Simulation summary

We ran DFT (r2SCAN) on Mn4PSb3 in Pm (remark: doubtful: it relaxed to a cell whose proportions differ from the given one's by over 8%) and found that its theoretical band gap is 0.0 eV.
When Sr3MgIn2 in P4/mmm is calculated with DFT (r2SCAN), the theoretical band gap is 0.0 eV.
We ran HSEsol on the AuAgSb (110) surface in F-43m (13.6 Å film) and found that its theoretical band gap is 0.0 eV.
We ran SOGGA on the LaScNi2Ga2 (10-10) surface in P-3m1 (14.7 Å film) and found that its theoretical band gap is 0.0 eV.
When the HfTa2Ge2 (100) surface in P4/mbm (6.9 Å film) is calculated with DFT (r2SCAN), the theoretical band gap is 0.0 eV.
When Fe2Pd7 in Fmmm is calculated with HSEsol, the theoretical band gap is 0.0 eV.
When the Hf3Ni2Si4 (010) surface in C2/m (7.8 Å film) is calculated with DFT (PBEsol), the theoretical band gap is 0.0 eV.
When Cr2AlInSe6 in Cm is calculated with hybrid DFT (HSE06), the theoretical band gap is 1.0 eV.
We ran DFT (r2SCAN) on MnNb5Ge2 in P-4m2 and found that its theoretical band gap is 0.0 eV.
We ran r2SCAN0 on SbGaO2Se in P4mm and found that its theoretical band gap is 2.4 eV.
We ran DFT (PBEsol) on the (10-10) surface of YAuO2 in P63/mmc (6.1 Å film) and found that its theoretical band gap is 2.8 eV.
When MnGaGe in I4/mmm is calculated with PBEsol+DMFT, the theoretical band gap is 0.0 eV.
When ZrMo3C2N2 in C2/m is calculated with hybrid DFT (HSE06), the theoretical band gap is 0.0 eV.
When Lu5Sc3C6 in P1 is calculated with r2SCAN+SOC, the theoretical band gap is 0.8 eV.
When the In3GaPSb3 (11-20) surface in R3m (8.8 Å film) is calculated with DFT (PBEsol), the theoretical band gap is 0.8 eV.
We ran HISS on Mg3CdTe4 in Pm-3m and found that its theoretical band gap is 0.0 eV. When Mg3CdTe4 (alloy, F-43m) is measured, the band gap is 2.8 eV (film).
When the Mn2Fe3Pd3Ni2 (110) surface in P4mm (5.7 Å film) is calculated with HSEsol (remark: not the ground state), the theoretical band gap is 0.0 eV.
We ran hybrid DFT (HSE06) on the (010) surface of Co2Pt2Cu in Imm2 (7.2 Å film) and found that its theoretical band gap is 0.0 eV.
When MgCo2AsP in Fmm2 is calculated with PBEsol+SOC, the theoretical band gap is 0.0 eV.
We ran SOGGA on InGaPSb in Pmm2 and found that its theoretical band gap is 0.0 eV.
We ran mBEEF on BeZn2TeSe2 in Cm and found that its theoretical band gap is 2.0 eV.
We ran hybrid DFT (HSE06) on Tl3CdBi in P2_1/m and found that its theoretical band gap is 0.0 eV.
When CsMgTlTe2 in C2/m is calculated with hybrid DFT (HSE06), the theoretical band gap is 2.1 eV.
We ran OFR2 on the (101) surface of ScHf4Zn5 in P4/mmm (9.6 Å film) and found that its theoretical band gap is 0.0 eV.